{"formula": "GeSi₂", "sg": "I4₁/amd", "case": "(001) biaxial strain, ε = +1.6%", "xc": "LDA", "mean atomic volume [Å3/atom]": 20.9}
{"formula": "Zn₃MnTe₄", "sg": "P4̄2m", "case": "(110) biaxial strain, ε = +0.8%", "xc": "HSE06", "mean atomic volume [Å3/atom]": 30.2}
{"formula": "Zr₂N", "sg": "P3̄m1", "xc": "PBEsol", "mean atomic volume [Å3/atom]": 16.0}
{"formula": "Pt₃Ti", "sg": "I4/mmm", "measured": "Pt3Ti (P-3m1): volume 14.61 Å³/atom (diffraction)", "xc": "r²SCAN+rVV10", "mean atomic volume [Å3/atom]": 15.0}
{"formula": "ScAuCs₂H₆", "sg": "Cm", "xc": "PET-OMat-S (machine-learned potential)", "mean atomic volume [Å3/atom]": 22.9}
{"formula": "MoCu4Al3", "sg": "P4/mmm", "xc": "r2SCAN", "mean atomic volume [Å3/atom]": 13.1}
{"formula": "Ga7N2P2As3", "sg": "R3m", "case": "+0.75% biaxial strain in the (0001) plane", "xc": "PBEsol", "mean atomic volume [Å3/atom]": 18.8}
{"formula": "Be4HgS5", "sg": "R3m", "xc": "PET-MAD-S 1.6 (machine-learned potential)", "mean atomic volume [Å3/atom]": 16.3}
{"formula": "Al₄Co", "sg": "R3̄m", "xc": "HISS", "remark": "doubtful: the run may have ended in a false, metastable or unconverged electronic or spin state", "mean atomic volume [Å3/atom]": 15.0}
{"formula": "IrLa₂Ba", "sg": "R3m", "xc": "PBEsol", "mean atomic volume [Å3/atom]": 38.1}
{"formula": "SnPtZnLi", "sg": "F4̄3m", "xc": "LDA", "mean atomic volume [Å3/atom]": 15.1}
{"formula": "Ga3BP4", "sg": "Pmm2", "xc": "GFN1-xTB (tight binding)", "mean atomic volume [Å3/atom]": 19.7}
{"formula": "KCsTe", "sg": "F4̄3m", "xc": "LDA", "mean atomic volume [Å3/atom]": 48.1}
{"formula": "CsNaCdS2", "sg": "I-4m2", "xc": "r²SCAN-L", "mean atomic volume [Å3/atom]": 27.8}
{"formula": "Al₂ScYN₄", "sg": "R3m", "case": "(101̄0) biaxial strain, ε = -0.8%", "xc": "SevenNet-0 (machine-learned potential)", "mean atomic volume [Å3/atom]": 10.9}
{"formula": "t-selenium", "case": "at a pressure of 2 GPa", "measured": "Se (P3121) at ambient pressure: volume 27.26 Å³/atom (diffraction)", "xc": "rev-vdW-DF2", "mean atomic volume [Å3/atom]": 23.5}
{"formula": "Pt2B", "sg": "Pnnm", "xc": "SG4", "mean atomic volume [Å3/atom]": 12.8}
{"formula": "Sc3TaO7", "sg": "C2221", "xc": "SevenNet-l3i5 (machine-learned potential)", "mean atomic volume [Å3/atom]": 12.0}
{"formula": "YbCs₂Cl₄", "sg": "I4/mmm", "xc": "HSE06", "mean atomic volume [Å3/atom]": 37.1}
{"formula": "Zn₂YCaGe₂", "sg": "P3̄m1", "xc": "PET-OMat-S (machine-learned potential)", "mean atomic volume [Å3/atom]": 21.4}
{"formula": "Rh₂TiSi", "sg": "Fmmm", "xc": "PBEsol", "remark": "doubtful: it relaxed to a cell whose proportions differ from the given one's by over 8%", "mean atomic volume [Å3/atom]": 13.4}
{"formula": "HgGa4P4Te", "sg": "R3m", "xc": "HSE06", "mean atomic volume [Å3/atom]": 22.7}
{"formula": "scandium oxide", "sg": "P6₃/mmc", "measured": "Sc2O3 (Ia-3): volume 11.92 Å³/atom (diffraction)", "xc": "BLYP", "mean atomic volume [Å3/atom]": 12.9}
{"formula": "Au₃NiMg₂", "sg": "R3̄m", "xc": "PET-OMat-S (machine-learned potential)", "mean atomic volume [Å3/atom]": 17.8}
{"formula": "beryllium selenide", "sg": "P3̄m1", "xc": "r²SCAN+rVV10", "mean atomic volume [Å3/atom]": 18.5}
{"formula": "Ga₂Cu₂Se₃S", "sg": "C2", "case": "at a pressure of 4 GPa", "xc": "PBEsol", "mean atomic volume [Å3/atom]": 19.7}
{"formula": "In₆Ga₂Mn", "sg": "P6̄2m", "xc": "PBEsol", "remark": "doubtful: it relaxed to a cell whose proportions differ from the given one's by over 8%", "mean atomic volume [Å3/atom]": 21.7}
{"formula": "chalcopyrite zinc tin nitride", "case": "at a pressure of 5 GPa", "xc": "r2SCAN", "mean atomic volume [Å3/atom]": 13.1}
{"formula": "Li₅NaH₄At₂", "sg": "C222", "xc": "PBEsol", "mean atomic volume [Å3/atom]": 15.5}
{"formula": "gallium dibromide", "sg": "C2/m", "xc": "rVV10", "mean atomic volume [Å3/atom]": 32.0}
{"formula": "ordered Nb₀.₅Ta₀.₅Al₃", "sg": "C2/m", "xc": "r2SCAN", "mean atomic volume [Å3/atom]": 15.7}
{"formula": "IrPdGe", "sg": "P4/nmm", "xc": "PBEsol", "mean atomic volume [Å3/atom]": 15.4}